Simulation summary

When NbAlPb2O6 (Fm-3m, no. 225) is calculated with DFT (LDA), the theoretical band gap E_g is 2.48 eV.
We ran SG4 on Ba2N2Cl (C2/c) and found that its theoretical band gap E_g is 0.00 eV.
When Al2STe2 (Imm2) is calculated with DD-r²SCANH, the theoretical band gap E_g is 3.63 eV.
We ran M06 on Mg3BN3 (P4/mmm, no. 123) (-1.2% strain applied along the [110] axis) and found that its theoretical band gap E_g is 2.46 eV.
We ran DD-r²SCANH on Al2BiScO6 (R3, no. 146) and found that its theoretical band gap E_g is 4.86 eV.
We ran MN12-SX on BeOsGe (I4mm) and found that its theoretical band gap E_g is 0.86 eV.
We ran DFT (r2SCAN) on Sn3SeTe2 (Immm, no. 71) (keeping the Pb3SeTe2 lattice) (remark: doubtful: the gap is so narrow that the bands may be crossed or inverted) and found that its theoretical band gap E_g is 0.11 eV.
We ran TASK on Mg2GeS4 (Fd-3m) and found that its theoretical band gap E_g is 1.19 eV.
When Si4S7O (P1, no. 1) is calculated with hybrid DFT (HSE06), the theoretical band gap E_g is 3.61 eV.
When Pt2Pd3 (I4/mmm) (+1.5% biaxial strain in the (110) plane, other dimensions held) is calculated with PBEsol+DMFT, the theoretical band gap E_g is 0.00 eV.
We ran HSE06+D3(BJ) on HfPt2S3Se3 (P3m1) and found that its theoretical band gap E_g is 0.31 eV.
We ran DFT (r2SCAN) on Nb4Pt (Fmmm) and found that its theoretical band gap E_g is 0.00 eV.
When RuHfBaAs2 (I-4m2, no. 119) (keeping the BaTaRuAs2 lattice) is calculated with SCAN, the theoretical band gap E_g is 0.00 eV.
We ran PBEsol0 on tetragonal BaO2 (I4/mmm, no. 139) (shear strain of +1.2% between the [001] and [110] directions) and found that its theoretical band gap E_g is 4.44 eV.
We ran HSE12s on Al2SnS (I-42d) and found that its theoretical band gap E_g is 1.38 eV.
When CuSiO3 (Pmma, no. 51) (ε_biax = +0.5% in the (001) plane) is calculated with HSE06+D3(BJ) (remark: not the ground state), the theoretical band gap E_g is 3.85 eV. In experiments on unstrained CuSiO3 (dehydrated dioptase, R-3), the band gap is 3.52 eV (powder, 300 K, UV-VIS reflectance).
We ran DFT (r2SCAN) on Al5Ag (P-62m, no. 189) and found that its theoretical band gap E_g is 0.00 eV.
We ran hybrid DFT (HSE06) on AlNi3 (Fm-3m, no. 225) and found that its theoretical band gap E_g is 0.00 eV. As measured, AlNi3 (Cu3Au type, Pm-3m) has a band gap of 0 eV (a metal, no gap).
We ran LC-ωPBE on MgHg4SeTe4 (Imm2) (at 2 GPa) and found that its theoretical band gap E_g is 4.80 eV.
We ran MVS on NbLuO4 (Pban, no. 50) and found that its theoretical band gap E_g is 4.22 eV.
We ran evGW0@r²SCAN on Ga2CdSe4 (P-42m, no. 111) (keeping the ZnGa2Se4 lattice) and found that its theoretical band gap E_g is 2.50 eV. Experimentally, unstrained Ga2CdSe4 (defect chalcopyrite, I-4) has a band gap of 2.43 eV (298 K).
When CoTa4P (I422, no. 97) is calculated with DFT (r2SCAN), the theoretical band gap E_g is 0.00 eV.
When Al4GaN5 (Immm, no. 71) (-3% strain applied along the [010] axis) is calculated with DFT (r2SCAN), the theoretical band gap E_g is 3.95 eV.
We ran LC-ωPBE on TiSi3C4 (P3m1) and found that its theoretical band gap E_g is 6.17 eV.
When GaIn2Na3O6 (P-31m, no. 162) (-2% strain applied along the [0001] axis) is calculated with GW (G0W0 from r²SCAN), the theoretical band gap E_g is 4.25 eV.
We ran HSE06+D3(BJ) on SiGeTe2I2 (P-1, no. 2) and found that its theoretical band gap E_g is 1.24 eV.
When MgTaCo2 (P4/mmm) is calculated with r²SCAN+rVV10, the theoretical band gap E_g is 0.00 eV.
When CaAg2S2 (P-3m1) is calculated with DFT (LDA), the theoretical band gap E_g is 0.73 eV.
We ran hybrid DFT (HSE06) on Ba2AgAu4As3 (P-4m2) (on the lattice of Ba2AgAu4Sb3) and found that its theoretical band gap E_g is 0.00 eV.
We ran vdW-DF3-opt2 on AsSBr (P-1) (at 2 GPa) and found that its theoretical band gap E_g is 1.21 eV. When AsSBr (phase not stated) at ambient pressure is measured, the optical gap is 2.67 eV (absorption edge).
We ran r²SCAN+D4 on InTl2Cs3O6 (C2/m, no. 12) and found that its theoretical band gap E_g is 1.66 eV.
We ran DFT (LDA) on MoLi3O3F3 (R3, no. 146) (at p = 4.5 GPa) and found that its theoretical band gap E_g is 4.09 eV.